Simulation summary

| Crystal | Space group | System | Theory | Volume [Å³/atom] | observed |
|---|---|---|---|---|---|
| GeHf2O8Sn | Immm, No. 71 | under biaxial strain of +1% in the (100) plane | PBE | 12 | - |
| C14 Mn2Ta | - | under biaxial strain of +1.6% in the (0001) plane | PBEsol | 13 | unstrained Mn2Ta (P63/mmc): volume 13.26 Å³/atom (diffraction) |
| Sc2GaAlO6 | R3 | at 10 GPa | PBEsol | 10 | - |
| NbSi5C6 | P3m1 | - | PET-OMat-S (machine-learned potential) | 11 | - |
| BaCaCd4Sb4 | P2/m, No. 10 | - | PBE | 31 | - |
| Co3GeIrSi3 | R3, No. 146 | at 5 GPa | PBE | 12 | - |
| InSe | Pnnm, No. 58 | - | PBE | 29 | - |
| AsNb2P | Cm, No. 8 | uniaxial [001] strain of +2% | PBEsol | 16 | - |
| 2H-MoTe2 | - | under biaxial strain of -2% in the (0001) plane | rev-vdW-DF2 | 25 | unstrained MoTe2 (P63/mmc): volume 24.96 Å³/atom (diffraction) |
| GaSbTi6 | P-6m2, No. 187 | at 2.5 GPa | r²SCAN | 17 | - |
| B1 BrLi | - | - | PBE+D3(BJ) | 20 | volume 20.81 Å³/atom (diffraction) |
| Mo2Ti | Fmmm, No. 69 | - | PBEsol | 15 | - |
| SiTi | Cmmm, No. 65 | Cmmm starting structure | PET-OMat-S (machine-learned potential) | 15 | - |
| BiNbO4 | Cmmm, No. 65 | - | MACE-MPA-0 (machine-learned potential) | 15 | BiNbO4 (P-1): volume 13.55 Å³/atom (diffraction) |
| cubic AlAs | - | at 6 GPa | PBE | 22 | AlAs (F-43m) at ambient pressure: volume 22.67 Å³/atom (diffraction) |
| CGeK4S6 | P-62m, No. 189 | - | PBE | 29 | - |
| ZrTaCN | P4/mmm | - | SevenNet-l3i5 (machine-learned potential) | 12 | - |
| CdN2Si | P3m1, No. 156 | - | PBE | 12 | - |
| Si8Ti3V | Amm2, No. 38 | under biaxial strain of -2.4% in the (001) plane | r²SCAN | 13 | - |
| B2GaN3 | Imm2, No. 44 | under biaxial strain of -1.6% in the (001) plane | PET-OMAD-S (machine-learned potential) | 7 | - |
| 4H-Ge | - | - | PBE | 24 | Ge (Fd-3m): volume 22.63 Å³/atom (298 K, diffraction) |
| anatase-type SnO2 | I41/amd | - | LDA | 13 | SnO2 (P42/mnm): volume 11.91 Å³/atom (diffraction) |
| CFe4PbTi2 | R-3m, No. 166 | - | PET-OMat-S (machine-learned potential) | 13 | - |
| Sc2InGaO6 | R3 | - | MACE-MPA-0 (machine-learned potential) | 12 | - |